LuPo (lutetium polonide) (#225), (110)-oriented surface, 10.9-Å-thick slab by HSE06 → calculated bandgap energy 0.00 eV
TaSe2 (R-3m), sheet, 2 layers by rVV10 → calculated bandgap energy 0.00 eV [experiment: bulk TaSe2 (P63/mmc): band gap 0 eV (a metal, no gap)]
Cd$_{3}$Hg$_{9}$S$_{10}$Se$_{2}$ (#6) by HSE06 → calculated bandgap energy 0.37 eV
ScPdGa(001) surface (#62), 7.5-Å-thick slab by r²SCAN+SOC → calculated bandgap energy 0.00 eV
Pd$_{2}$Te$_{2}$SeS (#156) by rev-vdW-DF2 → calculated bandgap energy 0.00 eV
CaPtAl, (100) slab, thickness ≈ 7 Å, Si substituted for the outermost Al by HSE06 → calculated bandgap energy 0.00 eV
CaSn2Se3 (C2/m), (010) surface, 6.3 Å film by HSE06 → calculated bandgap energy 0.00 eV
1T-niobium disulfide by r²SCAN+D3(BJ) → calculated bandgap energy 0.00 eV [experiment: NbS2 (phase not stated): band gap 0 eV (a metal, no gap)]